1. Mo4GaTe4Se4 (F-43m): LDA (remark: doubtful: the smearing may have much effect on the result) magnetic moment 0.00 μB/atom
2. Si3Ge5 (R3m): r2SCAN mean atomic volume 21.7 Å3/atom
3. Fe4NiAl5 (P4/mmm): PBEsol+DMFT maximum dynamically screened moment of a d shell in the paramagnetic state 0.645 Bohr magnetons, max. d-shell μ_inst 1.750 Bohr magnetons, quasi-particle mass in units of the bare band mass 1.677
4. CsCl-type scandium monophosphide: rSCAN (remark: doubtful) mean carrier speed at the Fermi energy 3.365 10⁵ m/s
5. Ti2Fe2Rh2GaAl (P-4m2): PBEsol Hill-averaged shear modulus GH 116.6 GPa, isotropic Young's modulus in the Voigt–Reuss–Hill (VRH) scheme 296.7 GPa, C11 373.3 GPa, C12 134.1 GPa, C13 142.2 GPa, C33 365.6 GPa
6. KLaTi2O6 (Amm2), relaxed from orthorhombic Amm2: PBEsol (remark: without LO-TO splitting) highest phonon wavenumber at q = 0 (without LO–TO splitting) 737 1/cm
7. Zr2MoGe2Si4 (C222): r2SCAN theoretical energy gap 0.00 eV
8. Cr3MnSe8 (R-3m): rev-vdW-DF2 mean atomic volume 20.5 Å3/atom
9. ZrFeRhTl (F-43m): PBEsol C44 91.23 GPa, isotropic Poisson ratio (VRH) 0.318, isotropic aggregate VP 4.892 km s⁻¹, speed of sound (shear waves, polycrystal) 2.527 km s⁻¹, elastic Debye temperature θD 333.9 K
10. Hf2ZrPd4Ge2Si2 (Immm): PET-OMat-S (machine-learned potential) mean atomic volume 16.6 Å3/atom
11. Sr2Te3 (P-1): optB88-vdW min. optical phonon freq. at Γ (imag. as negative) 53.92 1/cm
12. ScRhCoSi2 (C2), -1% [100] uniaxial strain: r2SCAN longest Si–neighbour distance in the first coordination sphere 2.377 Å, average transverse strain 0.223 %
13. ZnSnSe3 (R-3): HSE06 (remark: doubtful: it relaxed to a cell whose proportions differ from the given one's by over 8%) E_form -0.48 eV/atom
14. Y2TiHf3Ir6 (Immm): optB88-vdW theoretical energy gap 0.00 eV
15. Ni3AgIn4 (Im-3m): WC density of electronic states g(E) within roughly 0.2 eV on either side of the Fermi level 0.379 states/eV per atom
16. fcc cobalt metal: HSE06 magnetic moment 1.83 μB/atom [expt.: saturation moment per atom = 1.7 μB (close-packed cubic)]
17. In5SnAsP2Te (P1): r2SCAN me* 0.03 m_e
18. Hf3S (P6322): r2SCAN mean atomic volume 20.7 Å3/atom
19. BaAu5Zn (I-4m2): PBEsol E_form -0.36 eV/atom
20. PdGeS2Se (C2/m): HLE17 theoretical min. direct gap 1.677 eV
21. SnF4 (tin tetrafluoride) (C2/c), pressure: 3 GPa: PET-OMat-S+D3(BJ) (machine-learned potential) mean atomic volume 11.3 Å3/atom [expt.: SnF4 (I4/mmm) at ambient pressure: volume = 13.01 Å³/atom (diffraction)]
22. Na2SrCaMg2Si2N6 (C2): MACE-MPA-0+D3(BJ) (machine-learned potential) min. optical phonon freq. at Γ (imag. as negative) 72.32 1/cm
23. LiSmS2 (P4/mmm): PBEsol density of electronic states g(E) within roughly 0.4 eV on either side of the Fermi level 1.980 states/eV per atom, near-EF spin polarization 98.02 %, largest single-site spin moment (m_max) 5.204 Bohr magnetons, total energy with respect to the R-3m-ordered phase 59.26 meV per atom
24. Li7In (P-1): HISS mean atomic volume 19.5 Å3/atom
25. ZnSiO3 (zinc metasilicate) (Cmcm): PBEsol (remark: without LO-TO splitting) highest phonon wavenumber at q = 0 (without LO–TO splitting) 772 1/cm
26. Zn5OTe4 (I-4): PBEsol energy at which optical absorption first reaches 10 per micrometre 1.819 eV, 589 nm reflectivity 34.87 %, refractive index n (λ = 589 nm) 3.538, imaginary part of the refractive index at 589 nm 1.065, refractive index n (λ = 193 nm) 1.523, imaginary part of the refractive index at 193 nm 2.282
27. Hf2IrRhPd2Ga2 (P-4m2): r2SCAN mean atomic volume 15.8 Å3/atom
28. Zr4HfSiN2 (P-6m2): r2SCAN+rVV10 E_form -1.17 eV/atom
29. NiZn3 (I4/mmm): r2SCAN density of electronic states g(E) within roughly 0.2 eV on either side of the Fermi level 0.268 states/eV per atom, mean carrier speed at the Fermi energy 8.365 10⁵ m/s
30. KNbO3 (Amm2), at 7.5 GPa: AM05 mean atomic volume 12.3 Å3/atom [expt.: KNbO3 (Amm2) at ambient pressure: volume = 12.94 Å³/atom (diffraction)]
31. Fe7Ge (Fm-3m): HSE06 magnetic moment 2.52 μB/atom
32. Pt2GaSi (P21/m): r2SCAN-L (remark: doubtful: it includes the strain energy of another functional's geometry) E_form -0.64 eV/atom